Simulation summary

harmonic phonons (r²SCAN+U, with PBEsol+U's Born charges) run on Li3CoF5 (P21/c) finished: minimum Γ-point optical phonon frequency using r2SCAN with a Hubbard U correction (imaginary modes negative) = -30 cm-1, ω_max(Γ) (r2SCAN+U, no LO-TO splitting) = 560 cm-1, r2SCAN+U frequency of the lowest cell-doubling zone-boundary phonon (imaginary modes listed as negative) = -8 cm-1, wavenumber of the largest imaginary mode at the r²SCAN+U level (written as negative, 0 if absent) = -30 cm-1, upper limit of the r²SCAN+U phonon spectrum = 627 cm-1
harmonic phonons (r²SCAN+U, with PBEsol+U's Born charges) run on FeO (Immm) finished: minimum Γ-point optical phonon frequency using r2SCAN with a Hubbard U correction (imaginary modes negative) = 285 cm-1, ω_max(Γ) (r2SCAN+U, no LO-TO splitting) = 345 cm-1, r2SCAN+U frequency of the lowest cell-doubling zone-boundary phonon (imaginary modes listed as negative) = -758 cm-1, wavenumber of the largest imaginary mode at the r²SCAN+U level (written as negative, 0 if absent) = -758 cm-1, upper limit of the r²SCAN+U phonon spectrum = 584 cm-1 [expt.: FeO (rock salt, Fm-3m): highest zone-centre phonon = 320 cm⁻¹ (inelastic neutron scattering)]
harmonic phonons (r²SCAN+U, with PBEsol+U's Born charges) run on orthorhombic perovskite NaVF3 finished: minimum Γ-point optical phonon frequency using r2SCAN with a Hubbard U correction (imaginary modes negative) = 78 cm-1, ω_max(Γ) (r2SCAN+U, no LO-TO splitting) = 500 cm-1, r2SCAN+U frequency of the lowest cell-doubling zone-boundary phonon (imaginary modes listed as negative) = 52 cm-1, wavenumber of the largest imaginary mode at the r²SCAN+U level (written as negative, 0 if absent) = 0 cm-1, upper limit of the r²SCAN+U phonon spectrum = 555 cm-1, average phonon frequency (r2SCAN+U) = 256 cm-1
harmonic phonons (r²SCAN+U, with PBEsol+U's Born charges) run on NaCoF3 (Pnma) finished: minimum Γ-point optical phonon frequency using r2SCAN with a Hubbard U correction (imaginary modes negative) = 84 cm-1, ω_max(Γ) (r2SCAN+U, no LO-TO splitting) = 502 cm-1, r2SCAN+U frequency of the lowest cell-doubling zone-boundary phonon (imaginary modes listed as negative) = 54 cm-1, wavenumber of the largest imaginary mode at the r²SCAN+U level (written as negative, 0 if absent) = 0 cm-1, upper limit of the r²SCAN+U phonon spectrum = 516 cm-1, average phonon frequency (r2SCAN+U) = 245 cm-1
harmonic phonons (r²SCAN+U, with PBE+U's Born charges) run on NiO (Fm-3m) finished: minimum Γ-point optical phonon frequency using r2SCAN with a Hubbard U correction (imaginary modes negative) = 380 cm-1, ω_max(Γ) (r2SCAN+U, no LO-TO splitting) = 395 cm-1, r2SCAN+U frequency of the lowest cell-doubling zone-boundary phonon (imaginary modes listed as negative) = 182 cm-1, wavenumber of the largest imaginary mode at the r²SCAN+U level (written as negative, 0 if absent) = 0 cm-1, upper limit of the r²SCAN+U phonon spectrum = 588 cm-1, average phonon frequency (r2SCAN+U) = 325 cm-1 [expt.: highest zone-centre phonon = 399 cm⁻¹ (at room temperature, by infrared reflectivity, on a single crystal)]
harmonic phonons (r²SCAN+U, with PBEsol+U's Born charges) run on LiZnCrF6 (P42nm) finished: minimum Γ-point optical phonon frequency using r2SCAN with a Hubbard U correction (imaginary modes negative) = 64 cm-1, ω_max(Γ) (r2SCAN+U, no LO-TO splitting) = 624 cm-1, r2SCAN+U frequency of the lowest cell-doubling zone-boundary phonon (imaginary modes listed as negative) = 54 cm-1, wavenumber of the largest imaginary mode at the r²SCAN+U level (written as negative, 0 if absent) = 0 cm-1, upper limit of the r²SCAN+U phonon spectrum = 630 cm-1, average phonon frequency (r2SCAN+U) = 305 cm-1
r²SCAN+U, harmonic run on LiCoO2 (R3m), element: Li finished: minimum Γ-point optical phonon frequency using r2SCAN with a Hubbard U correction (imaginary modes negative) = 184 cm-1, ω_max(Γ) (r2SCAN+U, no LO-TO splitting) = 622 cm-1, r2SCAN+U frequency of the lowest cell-doubling zone-boundary phonon (imaginary modes listed as negative) = -48 cm-1, wavenumber of the largest imaginary mode at the r²SCAN+U level (written as negative, 0 if absent) = -48 cm-1, upper limit of the r²SCAN+U phonon spectrum = 710 cm-1 [expt.: LiCoO2 (rhombohedral layered, R-3m): highest zone-centre phonon = 595 cm⁻¹ (Raman spectroscopy)]
harmonic phonons (r²SCAN+U, with PBEsol+U's Born charges) run on NaMnF3 (Pnma) finished: minimum Γ-point optical phonon frequency using r2SCAN with a Hubbard U correction (imaginary modes negative) = 18 cm-1, ω_max(Γ) (r2SCAN+U, no LO-TO splitting) = 468 cm-1, r2SCAN+U frequency of the lowest cell-doubling zone-boundary phonon (imaginary modes listed as negative) = 35 cm-1, wavenumber of the largest imaginary mode at the r²SCAN+U level (written as negative, 0 if absent) = 0 cm-1, upper limit of the r²SCAN+U phonon spectrum = 494 cm-1, average phonon frequency (r2SCAN+U) = 226 cm-1
harmonic phonons (r²SCAN+U, with PBEsol+U's Born charges) run on Ni7FeO8 (Fm-3m) finished: minimum Γ-point optical phonon frequency using r2SCAN with a Hubbard U correction (imaginary modes negative) = -365 cm-1, ω_max(Γ) (r2SCAN+U, no LO-TO splitting) = 564 cm-1, r2SCAN+U frequency of the lowest cell-doubling zone-boundary phonon (imaginary modes listed as negative) = -452 cm-1, wavenumber of the largest imaginary mode at the r²SCAN+U level (written as negative, 0 if absent) = -452 cm-1, upper limit of the r²SCAN+U phonon spectrum = 573 cm-1